Simulation summary

Co5Cu2 (space group R-3m, rhombohedral)
functional: SevenNet-l3i5 (machine-learned potential)
remark: without LO-TO splitting
ω_max(Γ): 334 cm⁻¹

TbTaO4 (space group C2/c)
functional: HISS
maximum atom-resolved spin moment: 5.911 Bohr magnetons
experiment: ordered moment = 7.5 μB (monoclinic fergusonite (M), for Tb, 1.5 K, powder neutron diffraction)

UIrSn (space group P-62m, hexagonal)
functional: HSE
near-Fermi-level density of states (DOS, window half-width ≈ 0.2 eV): 0.228 states/eV per atom
near-EF spin polarization: 35.03 %
maximum atom-resolved spin moment: 1.977 Bohr magnetons

Sc2ZnGa (space group Fm-3m), (110) surface, 11.7 Å film
functional: HSE
remark: doubtful: it includes the strain energy of another functional's geometry
E_surf: 1.42 J/m²

Ag2GeSeTe2 (space group Cmc21, orthorhombic)
functional: r²SCAN
average volume per atom: 29.3 Å³ per atom

Mo2RuNi(100) (space group I4/mmm, tetragonal), film thickness 7.6 Å
functional: rMS-RPBEl
remark: doubtful: it includes the strain energy of another functional's geometry
E_surf: 3.00 J/m²

3R-copper(I) aluminate, Bi_Cu, 1 in every 13 substituted
functional: GGA-PBEsol
remark: doubtful: two programs disagree under PBEsol
maximum atom-resolved spin moment: 0.170 Bohr magnetons

TiS2 (titanium(IV) sulfide) (space group I41/amd, tetragonal), Gd_Ti, 1 in every 8 substituted
functional: LC-ωPBE
remark: doubtful
computed largest Eg near the Fermi energy: 1.823 eV
computed E_LUMO − E_HOMO: 0.000 eV
net spin magnetisation per cell: 7 Bohr magnetons
maximum atom-resolved spin moment: 6.813 Bohr magnetons
experiment: undoped TiS2 (C6, P-3m1): optical gap = 0.7 eV (298 K, Ti1+xS2, x near 0)

MgYPd4Sn2(10-10) (space group R-3m, rhombohedral), film thickness 6.7 Å
functional: r²SCAN
E_vac − EF: 3.84 eV

TiRu4Si2Ge (space group Pmmm, orthorhombic)
functional: r²SCAN
shear modulus (VRH average): 104.1 GPa
VRH-averaged elastic modulus E: 274.8 GPa
mixing energy relative to TiRu4Si3 and TiRu4Ge3 in the Pmmm structure: 12.15 meV/atom
Poisson's ratio (Voigt–Reuss–Hill average): 0.320
polycrystalline P-wave velocity: 6.562 km/s
transverse wave speed cT in a polycrystalline solid: 3.374 km/s

Mn3VCr3Ru (space group Pmmm, orthorhombic)
functional: AM05
remark: doubtful: it includes the strain energy of another functional's geometry
mixing energy relative to V4Cr3Ru and Mn4Cr3Ru in the Pmmm structure: 13.50 meV/atom

BaCaZnIn (space group F-43m, cubic), V_Zn⁰, 32 atoms per supercell, pure elements as reference
functional: PET-OMAD-S (machine-learned potential)
formation energy E_f: 0.40 eV

ThAu2Si2(100) (space group I4/mmm, tetragonal), film thickness 4.3 Å
functional: HSE
near-Fermi-level density of states (DOS, window half-width ≈ 0.2 eV): 0.302 states/eV per atom

ZrAgAl(11-20) (space group P-6m2, hexagonal), film thickness 4.5 Å
functional: HSE
E_vac − EF: 4.08 eV

Sr2SnS3(001) (space group C2/c, monoclinic), film thickness 11.9 Å
functional: HISS
E_vac − E_VBM: 4.01 eV

Zr3V2Ge3 (space group P63/mcm, hexagonal)
functional: r²SCAN
cell parameter a: 7.775 Å
c-axis lattice parameter: 5.253 Å